Simulation summary

Calculations on IrSbS (space group P2₁3) (at the lattice parameters of CoSbS) with HSE06 hybrid DFT yield a calculated band-gap energy of 1.9 eV.
Calculations on Ge₂Si (space group I4₁/amd) (+2% biaxial strain in (110), no Poisson relaxation) with HSE06 hybrid DFT yield a calculated band-gap energy of 0.9 eV.
With DFT (PBEsol), we obtain for Fe₂CoMn₂Ni (space group P4mm) (at the lattice parameters of Fe₂CoPt₂Ni) (remark: doubtful) a net spin moment of 1.4 μ_B/atom.
With DFT (PBEsol), we obtain for Ir₅Ni (space group P4/mmm) (biaxially strained by -2% in the (110) plane) a softest optical mode frequency at q = 0 (negative if unstable) of 82.46 cm⁻¹.
Calculations on Cu2Au7 (space group P-31m) with rSCAN yield a density of states within about 0.4 eV of the Fermi energy of 0.260 states/eV per atom.
Calculations on manganese thiochromite (MnCr₂S₄) (space group P-1) with PBEsol+SOC yield a maximum local spin moment of 3.738 μ_B and a highest atom-resolved orbital moment m_L in absolute value of 0.021 μ_B. As measured, MnCr2S4 (Fd-3m) has an ordered moment of 4.7 μB (for Mn, at 4.2 K, by neutron diffraction).
With HSE06 hybrid DFT, we obtain for Ga₂AlPAs₂ (space group P3m1) (at 8 GPa) a calculated band-gap energy of 1.8 eV.
With DFT (PBEsol), we obtain for SnZrSe₄ (space group I-4) a softest optical mode frequency at q = 0 (negative if unstable) of 36.73 cm⁻¹.
With PET-OMat-S (machine-learned potential), we obtain for Co6In2CN (space group Fm-3m) a volume of 11 Å3/atom.
Calculations on half-Heusler TiIrAs (space group F-43m) with r2SCAN meta-GGA yield a formation enthalpy of -1.0 eV atom⁻¹.
Calculations on Ca₂Zn₃Se₃TeS (space group Cm) with PET-OMat-S (machine-learned potential) yield a bulk elastic modulus of 37 GPa.
Calculations on Pd₃AlGa₂O₆ (space group C2/m) with HSE06 hybrid DFT yield a volume of 11 Å3/atom.
With LDA+U, we obtain for MgYPtGe₂ (space group I-4m2) a volume of 18 Å3/atom.
Calculations on hcp palladium (space group P6₃/mmc) with WC yield a density of states within about 0.2 eV of the Fermi energy of 2.413 states/eV per atom.
Calculations on MoNi2Cu (space group P4/mmm) with HSE06 hybrid DFT (remark: doubtful) yield a mean magnitude of the group velocity on the Fermi surface of 6.046 10⁵ m/s.
With BLYP, we obtain for AlBN₂ (space group P3m1) (under +2.25% shear between [11-20] and [1-100]) a strain energy of 1.347 meV per atom and a σ_shear of 2.232 GPa.